{"formula": "VFe2Al", "sg": "Fm-3m, no. 225", "case": "(110) in-plane biaxial strain of +1%", "xc": "WC", "volume [Å³ per atom]": 11.5}
{"formula": "Cs2ScTlCl6", "sg": "Fm-3m, no. 225", "case": "(001) in-plane biaxial strain of +0.8%", "xc": "LDA", "volume [Å³ per atom]": 31.2}
{"formula": "LiPd4CuAl2", "sg": "R-3m", "xc": "PET-OMat-S (machine-learned potential)", "volume [Å³ per atom]": 13.8}
{"formula": "In2Al3N2As3", "sg": "R3m, no. 160", "case": "under an applied pressure of 2 GPa", "xc": "r2SCAN", "volume [Å³ per atom]": 19.1}
{"formula": "PdAuSn8", "sg": "C222, no. 21", "xc": "LDA", "volume [Å³ per atom]": 23.5}
{"formula": "In2PI", "sg": "P3m1, no. 156", "case": "under an applied pressure of 6 GPa", "xc": "PBE+D3(BJ)", "volume [Å³ per atom]": 24.7}
{"formula": "MgCdZn2O4", "sg": "Pm, no. 6", "case": "(001) in-plane biaxial strain of -0.8%", "xc": "SevenNet-l3i5 (machine-learned potential)", "volume [Å³ per atom]": 13.3}
{"formula": "LaNi2GaSi", "sg": "I4mm, no. 107", "xc": "r2SCAN", "volume [Å³ per atom]": 17.0}
{"formula": "MoSeTe", "sg": "P-6m2, no. 187", "xc": "LDA", "volume [Å³ per atom]": 22.2}
{"formula": "GaAlAsSb", "sg": "P3m1, no. 156", "xc": "PBE", "volume [Å³ per atom]": 26.8}
{"formula": "sodium chromite", "sg": "C2/m, no. 12", "xc": "PBEsol", "volume [Å³ per atom]": 10.0}
{"formula": "HfTaSi4", "sg": "Pmma, no. 51", "xc": "PBE", "volume [Å³ per atom]": 15.8}
{"formula": "H2ZrTeO6", "sg": "R-3, no. 148", "case": "under an applied pressure of 4 GPa", "xc": "PET-MAD-S 1.6 (machine-learned potential)", "volume [Å³ per atom]": 9.0}
{"formula": "HfReS2Se2", "sg": "P-6m2", "case": "+1.2% biaxial strain in the (0001) plane", "xc": "PBE+D3(BJ)", "volume [Å³ per atom]": 21.0}
{"formula": "YSc2InN4", "sg": "I-4m2", "case": "-1% uniaxial strain along [110]", "xc": "LDA", "volume [Å³ per atom]": 12.0}
{"formula": "rutile titania", "sg": "P42/mnm, no. 136", "case": "(001) in-plane biaxial strain of +1.2%", "xc": "r2SCAN", "volume [Å³ per atom]": 10.6, "experiment": "unstrained TiO2 (P42/mnm): volume = 10.41 Å³/atom (diffraction)"}
{"formula": "Ba2Mn2OSe2F2", "sg": "I4/mmm, no. 139", "case": "spin-restricted", "xc": "PBEsol", "volume [Å³ per atom]": 16.9}
{"formula": "In4SbBi3", "sg": "Pmma, no. 51", "case": "Pmma site ordering, fraction of unlike pairs = 50%", "xc": "PBE", "volume [Å³ per atom]": 30.7}
{"formula": "CoNiCu2", "sg": "Pmm2, no. 25", "case": "+2% uniaxial strain parallel to [100]", "xc": "EAM (force field)", "volume [Å³ per atom]": 11.5}
{"formula": "Ta4WTiC6", "sg": "C2/m, no. 12", "case": "(100) in-plane biaxial strain of -1.2%", "xc": "r2SCAN", "volume [Å³ per atom]": 10.7}
{"formula": "1T-titanium ditelluride", "xc": "vdW-DF-cx", "volume [Å³ per atom]": 26.8, "experiment": "volume = 26.76 Å³/atom (diffraction)"}
{"formula": "rock-salt VC", "sg": "Fm-3m", "xc": "PBE", "volume [Å³ per atom]": 9.1, "experiment": "volume = 9.14 Å³/atom (diffraction)"}
{"formula": "bütschliite K2CaC2O6", "xc": "LDA", "volume [Å³ per atom]": 12.9, "experiment": "volume = 13.76 Å³/atom (diffraction)"}
{"formula": "PtAgCu2", "sg": "R-3m, no. 166", "xc": "EAM (force field)", "volume [Å³ per atom]": 13.9}
{"formula": "InAlPSb", "sg": "Pmm2, no. 25", "xc": "PET-OMat-S (machine-learned potential)", "volume [Å³ per atom]": 28.0}
{"formula": "hexagonal tantalum disilicide", "xc": "MACE-MPA-0 (machine-learned potential)", "volume [Å³ per atom]": 14.5, "experiment": "volume = 14.47 Å³/atom (diffraction)"}
{"formula": "magnesium iodide", "sg": "P63/mmc, no. 194", "xc": "PBEsol+D3(BJ)", "volume [Å³ per atom]": 38.4, "experiment": "MgI2 (P-3m1): volume = 34.18 Å³/atom (150 K, diffraction)"}
{"formula": "BaNaSi4", "sg": "P2/m, no. 10", "xc": "PET-OMAD-S (machine-learned potential)", "volume [Å³ per atom]": 23.3}
{"formula": "ZrW3C4", "sg": "R-3m, no. 166", "xc": "SevenNet-l3i5 (machine-learned potential)", "volume [Å³ per atom]": 11.1}
{"formula": "C15 ZrMo2", "sg": "Fd-3m, no. 227", "case": "-0.8% uniaxial strain parallel to [110]", "xc": "PET-OMAD-S (machine-learned potential)", "volume [Å³ per atom]": 17.8, "experiment": "unstrained ZrMo2 (Fd-3m): volume = 18.15 Å³/atom (diffraction)"}
{"formula": "In2AlAs2Sb", "sg": "P3m1", "case": "at 4 GPa", "xc": "SCAN", "volume [Å³ per atom]": 26.5}
{"formula": "wurtzite cadmium(II) oxide", "xc": "MACE-MPA-0 (machine-learned potential)", "volume [Å³ per atom]": 17.0, "experiment": "CdO (Fm-3m): volume = 12.95 Å³/atom (diffraction)"}